Simulation summary

Calculations on the tetragonal Pd2PtMg3(110) surface (space group #123) (12.7 Å thick film) with MS-B86bl (remark: doubtful: it includes the strain energy of another functional's geometry) yield a γ_surf of 1.35 J m⁻². With PET-OMat-S (machine-learned potential), we obtain for a Nb-on-Ta substitution (Nb(Ta)) in cubic Fe4TaSc (space group #216) (site fraction 1/4) a substitution energy of 0.14 eV. With r²SCAN, we obtain for the tetragonal Ga2Nb2Hf(100) surface (space group #127) (17.5 Å thick film) a γ_surf of 2.64 J m⁻². With r²SCAN, we obtain for an Ag-on-Mg substitution (Ag(Mg)) in orthorhombic MgSO4 (space group #31) (site fraction 1/4) a lattice parameter a of 6.098 Å, a unit cell dimension b of 4.712 Å, a unit-cell parameter c of 4.664 Å, a ⟨dNN⟩ (dopant site, 6-fold coordination) of 2.366 Å and a relative change in volume per atom of 4.343 %. Calculations on a two-dimensional structure of monoclinic In8Te2Se3S3 (space group #8) (1L) with LDA yield a computed lowest direct band-gap energy E_dir of 1.145 eV. Calculations on the monoclinic Ga6P5Sb(010) surface (space group #8) (5.9 Å thick film) with PBEsol yield a γ_surf of 0.93 J m⁻². With HSE06, we obtain for the hexagonal Pt3Fe(0001) surface (space group #194) (8.9 Å thick film) a work function of 5.39 eV. With rVV10, we obtain for a neutral Mo self-interstitial (Mo(i)) in orthorhombic MoReV2S8 (space group #25) (supercell size: 24 atoms, reference: pure elements) a defect formation energy of 2.30 eV. With PBEsol, we obtain for tetragonal Sc4YN5 (space group #87) a mean atomic volume of 11.8 Å^3/atom. Calculations on hexagonal GaZn2Y (space group #194) with PET-OMat-S (machine-learned potential) yield a lowest q = 0 optical phonon frequency ν_opt (minus sign if imaginary) of 74.02 1/cm. With MACE-MPA-0 (machine-learned potential), we obtain for Rb8K4As3P (space group Imm2) a Hill shear modulus of 7.28 GPa, a Hill-averaged Young's modulus of 18.68 GPa, a Γ-point frequency of the computational cell's topmost phonon branch of 156.8 1/cm, a Rb2KAs–Rb2KP mixing energy (P63/mmc endmembers as reference) of 0.473 meV per atom, a Hill-averaged Poisson ratio of 0.283 and a polycrystalline P-wave velocity of 2.941 km/s. Calculations on the (010) surface of GaAlBAs3 (space group Cm) (9.4 Å film) with r²SCAN yield an ionization potential of 5.29 eV. Calculations on B3 AlSb with PBEsol yield a Hill shear modulus of 28.76 GPa, a Hill-averaged Young's modulus of 73.25 GPa, a second-order elastic constant C11 of 80.46 GPa, a second-order elastic constant C12 of 40.57 GPa, a second-order elastic constant C44 of 36.76 GPa and a Γ-point frequency of the computational cell's topmost phonon branch of 335.8 1/cm. When AlSb (F-43m) is measured, the shear modulus is 31.9 GPa, the Young's modulus is 83 GPa (polycrystal, 298 K), the C11 is 87.7 GPa, the C12 is 43.4 GPa and the C44 is 40.76 GPa (single crystal, 298 K). Calculations on a Ge-on-Ga substitution (Ge(Ga)) (site 1 of 3) in monoclinic Al4Ga3N7 (space group #8) (site fraction 1/6) with r²SCAN yield a substitution energy of 2.84 eV. With SOGGA, we obtain for the monoclinic Co2Fe(001) surface (space group #12) (4.0 Å thick film) a density of states within about 0.2 eV of the Fermi energy of 1.096 states/eV per atom, a spin polarization P close to the Fermi level of -72.65 % and a maximum spin magnetic moment on a single atom of 2.784 Bohr magnetons. With PBEsol, we obtain for the neutral Ga vacancy (V(Ga)) in trigonal Ga2CdSiO6 (space group #164) (supercell size: 40 atoms, reference: pure elements) a defect formation energy of 7.93 eV. With HSE06, we obtain for the orthorhombic LiNaTe(001) surface (space group #62) (8.3 Å thick film) a computed lowest direct band-gap energy E_dir of 2.789 eV. Calculations on a neutral Se self-interstitial (Se(i)) in trigonal Ti3ZrC2Se2 (space group #156) (32-atom supercell) with OFR2 yield a computed HOMO-LUMO gap of 0.000 eV. Calculations on monoclinic VLuO4 (space group #15) with DSH yield a computed max. energy gap near EF of 5.621 eV and a computed HOMO-LUMO gap of 5.621 eV. In the lab, VLuO4 (I41/amd) shows a band gap of 3.8 eV (single crystal). With HISS+SOC, we obtain for the tetragonal CdBe4Te5(100) surface (space group #119) (6.1 Å thick film) (remark: doubtful: it includes the strain energy of another functional's geometry) a γ_surf of 0.41 J m⁻². Calculations on an Al-on-Sb substitution (Al(Sb)) in rhombohedral SnSb3 (space group #166) (site fraction 1/24) with HSE06 yield a density of states within about 0.4 eV of the Fermi energy of 0.284 states/eV per atom. Calculations on Mg substituting for Ca in CaYAu2Ga4 (space group Amm2) (1 in 4) with PBEsol yield a density of states within about 0.4 eV of the Fermi energy of 0.287 states/eV per atom. With r²SCAN, we obtain for orthorhombic Sn8AgCu (space group #21) a ΔHf of 0.14 eV/atom. Calculations on chalcopyrite CuAlSe2 (space group I-42d) with r²SCAN yield a bulk modulus B of 72 GPa. In experiments on CuAlSe2 (I-42d), the bulk modulus is 84 GPa (chalcopyrite). With PET-OMAD-S+D3(BJ) (machine-learned potential), we obtain for a Pb-on-Al substitution (Pb(Al)) (next to 2 N) in monoclinic Al2Ga3N2As3 (space group #8) (site fraction 1/8) a substitution energy of 2.01 eV. Calculations on a two-dimensional structure of monoclinic AlPS4 (space group #12) (2 monolayers) with HLE16 yield an EA of 5.26 eV. With HSE12, we obtain for the monoclinic InAgBaP2(001) surface (space group #12) (9.1 Å thick film) (remark: doubtful: it includes the strain energy of another functional's geometry) a γ_surf of 0.34 J m⁻². With PBEsol, we obtain for Sb substituting for Nb in 1T-NbSe2 (space group P-3m1) (1 in 9) a density of states within about 0.4 eV of the Fermi energy of 0.495 states/eV per atom. Calculations on tetragonal SnRb2Br2Cl4 (space group #139) with PET-OMat-S+D3(BJ) (machine-learned potential) yield a mean atomic volume of 30.8 Å^3/atom. With OFR2, we obtain for a Hg-on-Al substitution (Hg(Al)) (site 3 of 3) in orthorhombic Al6Ru (space group #63) (site fraction 1/24) a density of states within about 0.4 eV of the Fermi energy of 0.273 states/eV per atom. With r²SCAN, we obtain for the tetragonal Zn5ScMg4(110) surface (space group #123) (4.6 Å thick film) (remark: doubtful: the cells may differ in a second way, such as a distortion that only some of them made, so their differences needn't come from the stated change) a γ_surf of 0.86 J m⁻². Calculations on monoclinic GaAl3Si2O10 (space group #8) with r²SCAN yield a mean atomic volume of 9.4 Å^3/atom.